DFT results

[r2SCAN] intermetallic Ta9Fe21Al10 (P4/m, tetragonal) (remark: the magnetic order is undecided): net magnetic moment μ = 0.1 μB/atom
[r2SCAN] BaZnSnWO6 (R3m): net magnetic moment μ = 0.0 μB/atom
[r2SCAN] thallium nickel fluoride TlNi8F24 (Pm-3, cubic): largest site-resolved magnetic moment = 1.24 Bohr magnetons, μ0M = 0.33 T, abs(P(EF)) = 100 %, energy of the lowest non-ferromagnetic order relative to the ferromagnetic state = 13 meV per magnetic atom
[r2SCAN+rVV10] MgTaRu2 (Fm-3m): net magnetic moment μ = 0.0 μB/atom
[r2SCAN] rhenium boride Re2B (P6_3/mmc, hexagonal), (10-11) surface: surface formation energy = 3.5 J/m²
[Meep, on r2SCAN with the gap of HSE06] indium monochloride (Fm-3m, cubic): polarization extinction ratio (PER) of the wire grid at 193 nm = 14.9 dB, wire-grid polarizer transmittance at 193 nm = 26 %
[r2SCAN] ordered BeSe0.5S0.5 (I-42d, tetragonal): density ρ = 3.39 g cm⁻³, formation energy with respect to competing phases = 10 meV atom⁻¹, cohesive energy of the solid = 4.34 eV/atom
[r2SCAN] cadmium scandium oxide CdSc2O4 (Cmcm, orthorhombic): mean atomic volume = 12 Å3/atom
[HSE06] cadmium diphosphide (Pna2_1, orthorhombic): computed minimum direct energy gap = 2.43 eV [observed: CdP2 (P43212): band gap 2.02 eV (single crystal, 293 K)]
[optB86b-vdW] Mg3Sb2 (P-3m1): net magnetic moment μ = 0.0 μB/atom
[r2SCAN] magnesium tantalum nitride MgTaN2 (I4_1/amd, tetragonal), (001) surface: surface formation energy = 1.3 J/m²
[r2SCAN] zinc-blende boron nitride, temperature: 300: κL along c at room temperature (r2SCAN-BTE) = 849.73 W/mK, κL(isotopically pure)/κL(natural) − 1 (r2SCAN, 300 K) = 121.2 % [observed: thermal conductivity 740 W/(m K) (cubic, 296 K)]
[r2SCAN] titanium niobium sulfide TiNb3S8 (P2/m, monoclinic): plasma frequency anisotropy ωp,mid/ωp,max along the principal axes = 0.45, solar absorption efficiency of a flat surface = 56 %, localized surface plasmon resonance quality factor −ε1/ε2 at 1064 nm = 0.10, 1064 nm reflectivity = 50 %, reflectance difference between polarizations at 1064 nm = 39 points
[HSE06] nickel palladium oxide NiPd4O5 (P4_2/m, tetragonal), temperature: 300 (remark: without scattering by spins, k-mesh untested): HSE06 BTE lattice thermal conductivity κL in the best-conducting direction at room temperature = 63.43 W/mK, directionally averaged lattice thermal conductivity κL of the isotopically pure crystal at room temperature from the HSE06 phonon BTE = 64.75 W/mK, a-axis lattice thermal conductivity at room temperature (BTE, HSE06) = 56.75 W/mK, lattice thermal conductivity along the b axis at room temperature from the Boltzmann transport equation with HSE06 = 56.75 W/mK, HSE06 lattice thermal conductivity κ_lat in the c direction at room temperature from the phonon Boltzmann equation = 63.43 W/mK
[r2SCAN with independent particles and HSE06's gap] lutetium niobium oxide LuNbO3 (P2_1, monoclinic): spread of the absorption onset energy E_onset between polarisations = 1.82 eV, IPA optical dielectric constant = 6.74, theoretical maximum solar cell efficiency for a film 500 nm thick = 17.5 %, absorption coefficient at 589 nm = 0.00 per μm
[r2SCAN] MnTiO4 (Cmmm): ΔHf = -2.6 eV/atom
[r2SCAN+D4] platinum dibismuthide (P31m, trigonal): ΔHf = -0.2 eV/atom
[HSE06] SrTeO3 (Pbcn): mean atomic volume = 20 Å3/atom [observed: SrTeO3 (C2): volume 17.89 Å³/atom (295 K, diffraction)]
[r2SCAN] LiZn2Ge (Fm-3m), (210) surface (remark: perhaps lowered by a distortion): surface formation energy = 0.1 J/m²
[HSE06] RaSr2PbTe4 (Cmmm): computed band gap = 2.6 eV
[r2SCAN] pyrochlore gadolinium stannate: largest site-resolved magnetic moment = 6.85 Bohr magnetons, μ0M = 0.00 T, energy of the lowest non-ferromagnetic order relative to the ferromagnetic state = -3 meV per magnetic atom [observed: ordered moment 6 μB (pyrochlore, for Gd, 0.1 K, powder neutron diffraction)]
[r2SCAN's bands fitted to HSE06's (with spin-orbit coupling)] ordered Sn0.5Ge0.5S (P2_1/c, monoclinic), temperature: 600, bands: hse06, carriers: electrons, doping: 19: band-gap energy of the bands employed, from HSE06 with spin-orbit coupling (SOC) = 1.49 eV
[r2SCAN] intermetallic Cu7Be6 (P4/m, tetragonal): computed band gap = 0.0 eV
[r2SCAN] O8Pb6Si (P31c, trigonal): ΔHf = -1.6 eV/atom